Simulation summary

Q: What does PBEsol give for ScInN2 in P-4m2, tetragonal (+2.4% axial strain in the [001] direction)?
A: The volume per atom is 14.8 A^3/atom.

Q: What does PET-MAD-S 1.6 (machine-learned potential) give for TaNbGe2 in P-6m2, hexagonal?
A: The volume per atom is 21.8 A^3/atom.

Task: estimate the LDA result for zinc-blende ZnSe in F-43m, cubic.
Answer: volume per atom 22.2 A^3/atom
As measured, it has a volume of 22.76 Å³/atom (diffraction).

Q: What does PBE give for c-BN?
A: The volume per atom is 6.0 A^3/atom.
As measured, it has a volume of 5.91 Å³/atom (diffraction).

Q: What does r2SCAN give for rock-salt TaC?
A: The volume per atom is 11.1 A^3/atom.
In the lab, TaC (Fm-3m) shows a volume of 11.04 Å³/atom (diffraction).

Task: estimate the PBEsol result for rock-salt YS in Fm-3m, cubic.
Answer: volume per atom 20.3 A^3/atom
As measured, it has a volume of 20.65 Å³/atom (diffraction).

Task: estimate the PBE result for B1 LaS.
Answer: volume per atom 25.8 A^3/atom
Experiment gives it a volume of 24.24 Å³/atom (diffraction).

Task: estimate the LDA result for TaN in P-62m (at 6 GPa).
Answer: volume per atom 10.8 A^3/atom
When TaN (P-62m) at ambient pressure is measured, the volume is 11.34 Å³/atom (diffraction).

Q: What does PET-OMAD-S (machine-learned potential) give for cubic K2SiF6 in Fm-3m (at 3 GPa)?
A: The volume per atom is 13.2 A^3/atom.
Measurements on K2SiF6 (Fm-3m) at ambient pressure find a volume of 14.99 Å³/atom (diffraction).

Task: estimate the r2SCAN result for TaNb2N3 in P-62m, hexagonal.
Answer: volume per atom 10.8 A^3/atom

Task: estimate the TPSS result for B2 YRh in Pm-3m.
Answer: volume per atom 19.8 A^3/atom
As measured, YRh (Pm-3m) has a volume of 19.77 Å³/atom (diffraction).

Q: What does r2SCAN give for tetragonal BaO2 in I4/mmm, tetragonal?
A: The volume per atom is 16.6 A^3/atom.
Measurements on BaO2 (I4/mmm) find a volume of 16.33 Å³/atom (diffraction).